Calculated properties

[DFT (r2SCAN)] orthorhombic B₂Al₃N₅ [Imm2]: bulk modulus = 259 GPa
[DFT (r2SCAN)] monoclinic intermetallic Au₅Ga₂Pb₂ [C2/m]: bulk modulus = 77 GPa
[DFT-PBEsol] trigonal LaCoPoO₆ [P312]: bulk modulus = 140 GPa
[EAM (force field)] orthorhombic intermetallic Zr₃Ti₅Au₂Ag₂ [Imm2] (remark: doubtful: it relaxed to a cell whose proportions differ from the given one's by over 8%): bulk modulus = 108 GPa
[DFT-PBEsol] MnRh5In4 [P4/mmm]: bulk modulus = 178 GPa
[DFT-PBEsol] cubic CaGeO₃ perovskite: bulk modulus = 191 GPa [experimental value: CaGeO3 (orthorhombic perovskite, Pnma): bulk modulus 194 GPa (single crystal, high-pressure single-crystal X-ray diffraction)]
[DFT-PBEsol] rhombohedral scandium thallium indium selenide (Sc₄Tl₃InSe₈) [R3̄m]: bulk modulus = 49 GPa
[PET-OMAD-S (machine-learned potential)] Mg3Ag2Ga9 [Immm]: bulk modulus = 62 GPa
[PET-OMat-S (machine-learned potential)] orthorhombic titanium vanadium silicide (Ti₂VSi₃) [Amm2]: bulk modulus = 145 GPa
[DFT (r2SCAN)] Cs3Ag3AsP [R3m]: bulk modulus = 22 GPa
[hybrid DFT (HSE06)] monoclinic Mg₂Ge₂PSb₃ [C2]: bulk modulus = 50 GPa
[DFT-PBEsol] tetragonal Pt₂Si: bulk modulus = 231 GPa
[PET-MAD-S 1.6 (machine-learned potential)] hexagonal V₄ZnC₂S [P6̄m2]: bulk modulus = 149 GPa
[DFT-PBEsol] rhombohedral SnGe₃S₂Se₂ [R3m]: bulk modulus = 49 GPa
[hybrid DFT (HSE06)] orthorhombic niobium nickel silicide (Nb₂NiSi₂) [Immm]: bulk modulus = 220 GPa
[SevenNet-0 (machine-learned potential)] Sc5S2 [C2/c]: bulk modulus = 81 GPa
[PET-OMat-S (machine-learned potential)] tetragonal intermetallic PtPd₄Ni₄ [I4/mmm]: bulk modulus = 182 GPa
[PET-OMAD-S (machine-learned potential)] tetragonal yttrium tin sulfide (Y₂SnS) [I4₁/amd]: bulk modulus = 69 GPa
[DFT-PBEsol] rhombohedral lead cadmium tin telluride (Pb₂CdSnTe₄) [R3m]: bulk modulus = 48 GPa
[DFT-PBEsol] triclinic intermetallic Ta₁₀Nb₃ [P1̄]: bulk modulus = 202 GPa
[DFT (r2SCAN)] tetragonal intermetallic NiIn₃ [P4₂/mnm]: bulk modulus = 69 GPa
[PET-OMat-S (machine-learned potential)] orthorhombic intermetallic IrFe₆Ru₂ [Immm]: bulk modulus = 144 GPa
[PET-OMAD-S (machine-learned potential)] orthorhombic niobium tantalum carbide (Nb₃TaC₃) [Cmcm]: bulk modulus = 251 GPa
[SevenNet-0 (machine-learned potential)] monoclinic Mg₃CuS₂Te₂ [C2]: bulk modulus = 46 GPa
[PET-OMat-S (machine-learned potential)] tetragonal intermetallic CrMn₂Ni₅ [I4/mmm]: bulk modulus = 177 GPa
[DFT-PBEsol] Pd2CuAl3 [P4/mmm]: bulk modulus = 156 GPa
[DFT-PBEsol] hexagonal hafnium nickel selenide (Hf₆NiSe₂) [P6̄2m]: bulk modulus = 142 GPa
[DFT-PBEsol] rhombohedral intermetallic Ni₂CuAl₅ [R3m]: bulk modulus = 116 GPa
[PET-OMAD-S (machine-learned potential)] orthorhombic intermetallic Nb₈Ir [Fmmm]: bulk modulus = 172 GPa
[PET-OMat-S (machine-learned potential)] monoclinic MoCrAs₃P [Cm]: bulk modulus = 125 GPa
[EAM (force field)] tetragonal intermetallic Zr₂TiNi [P4mm] (remark: doubtful: it relaxed to a cell whose proportions differ from the given one's by over 8%): bulk modulus = 110 GPa
[DFT-PBEsol] tetragonal hafnium iridium rhodium arsenide (Hf₂IrRhAs₂) [P4̄m2]: bulk modulus = 172 GPa